crystal; space group; case; functional; remark; result; experiment
(0 0 1) rock-salt InN surface; -; thickness t = 7.0 Å; PBEsol; -; surface energy σ 0.93 J/m^2; -
(0 1 0) YNbO4 surface; Imm2, orthorhombic; thickness t = 6.6 Å; PBE; -; conduction band minimum below the vacuum level 2.69 eV; -
MgPb3O4; P4mm; Sb substituting for Pb (site 3 of 3), 1 in 12; LDA; doubtful: it includes the strain energy of another functional's geometry; substitution energy E_sub 0.51 eV; -
(0 0 1) FeSb2 surface; Pnnm, orthorhombic; thickness t = 4.7 Å; PBE; doubtful; theoretical band gap 0.00 eV; bulk FeSb2 (Pnnm): band gap 0.03 eV (single crystal, thermally activated resistivity)
Pb4TeSe3; -; sheet; r²SCAN; doubtful: it includes the strain energy of another functional's geometry; E_mix (reference: PbSe and PbTe sheets of the same type) 21.27 meV/atom; -
Sr2ZrHfO6; I4/m; -; PBEsol; -; "cell parameter a 5.715 Å; length of lattice vector c 8.281 Å; mass per unit volume 6.642 g/cm³; average distance from each atom to its closest neighbor 2.170 Å; average distance from Sr to its 8 nearest neighbors 2.721 Å"; -
In4Te3; R-3m, rhombohedral; neutral vacant In site (VIn) (next to 3 In and 3 Te), 28-atom host supercell; PBEsol; -; electronic DOS in a window of about ±0.4 eV centered on the Fermi energy 0.421 states/eV per atom; -
TiNbRu2; P4/mmm, tetragonal; -; PBE; doubtful: it includes the strain energy of another functional's geometry; heat of formation -0.48 eV per atom; -
(0 1 0) Ag3Zn surface; C2/m, monoclinic; thickness t = 7.1 Å; LDA; -; E_vac − E_F 4.35 eV; -
(11-20) BaGa4Sn surface; P3m1, trigonal; thickness t = 7.1 Å; r²SCAN; -; electronic DOS in a window of about ±0.2 eV centered on the Fermi energy 0.218 states/eV per atom; -
CdZn5TeS2Se3; Cm, monoclinic; -; PET-OMAD-S (machine-learned potential); -; "VRH shear modulus G 25.74 GPa; polycrystalline Young's modulus (Hill) 67.66 GPa; highest zone-center phonon frequency of the computed cell 305.7 cm-1; enthalpy of mixing ΔH_mix from the Cm end members CdZn5S3Se3 and CdZn5Te3Se3 12.92 meV/atom; ν (Hill average) 0.314; longitudinal sound speed in the polycrystalline material 4.270 km/s"; -
rock-salt LuBi; Fm-3m; (001) surface, 15.3 Å film; WC; -; electronic DOS in a window of about ±0.2 eV centered on the Fermi energy 0.154 states/eV per atom; -
Cd2Zn3S5; R3m; -; PBE; -; heat of formation -0.71 eV per atom; -
SnHfSi2O8; P-1; -; PBEsol; doubtful: it includes the strain energy of another functional's geometry; enthalpy of mixing ΔH_mix from the C2/m end members SnSi3O8 and SnHf3O8 46.36 meV/atom; -
(0 1 0) monoclinic KO3Cl surface; -; thickness t = 5.6 Å; PBE0@PBE; -; conduction band minimum below the vacuum level 0.69 eV; -
Hf2CrN3; Fmmm; -; PET-OMat-S (machine-learned potential); -; volume 11.0 Å³ per atom; -